DFT results

Ga2TeSe (No. 160), atomically thin sheet, 3 layers
functional: LDA
remark: doubtful
electron affinity: 4.08 eV

zinc-blende ZnS (F-43m), (110) surface, 3.8 Å film
functional: PBEsol
electron affinity: 3.26 eV
lab value: electron affinity = 3.8 eV ((110) face, photoemission ionisation energy minus band gap)

tetradymite-type Sb2SeTe2, atomically thin sheet, 1 layer
functional: HSE06
electron affinity: 4.14 eV

TiSiO4 (Cmmm), (010) surface, 12.5 Å film
functional: LDA
electron affinity: 6.91 eV

monoclinic indium monoselenide (No. 12), atomically thin sheet, 2 layers
functional: PBE+D3(BJ)
electron affinity: 4.00 eV
lab value: InSe (layered, R3m): electron affinity = 4.45 eV (few layers)

silica (SiO2) (No. 20), (110)-oriented surface, 13.2 Å film
functional: PBE
electron affinity: 4.93 eV
lab value: SiO2 (amorphous): electron affinity = 0.9 eV (300 K, approximate)

SnSSe (No. 12), atomically thin sheet, 2 layers
functional: PBE0@PBE
electron affinity: 4.79 eV

SiGe (No. 12), (001)-oriented surface, 6.7 Å film, hydrogen-capped
functional: HSE06@PBE
electron affinity: 3.20 eV

ilmenite-type magnesium metastannate (No. 148), (11-20)-oriented surface, 7.9 Å film
functional: r2SCAN+D3(BJ)
electron affinity: 5.12 eV

Pt3TeSe5, atomically thin sheet
functional: PBEsol
remark: doubtful
electron affinity: 4.14 eV

SnGeO4 (No. 119), (100)-oriented surface, 3.9 Å film
functional: AM05
electron affinity: 5.09 eV

baddeleyite-type NbNO, (010)-oriented surface, 7.5 Å film
functional: PBEsol
electron affinity: 2.27 eV

WMoSTe3 (No. 26), atomically thin sheet, 2 layers
functional: LDA
remark: doubtful
electron affinity: 3.89 eV

aluminum tantalate (AlTaO4) (No. 109), (110)-oriented surface, 4.6 Å film
functional: r2SCAN
electron affinity: 3.89 eV

A-type yttria, (11-20)-oriented surface, 7.3 Å film
functional: LDA
electron affinity: 1.98 eV
lab value: Y2O3 (Ia-3): electron affinity = 1.84 eV

Cd2HgSeTe2 (No. 156), (11-20)-oriented surface, 4.5 Å film
functional: HSEsol
electron affinity: 3.43 eV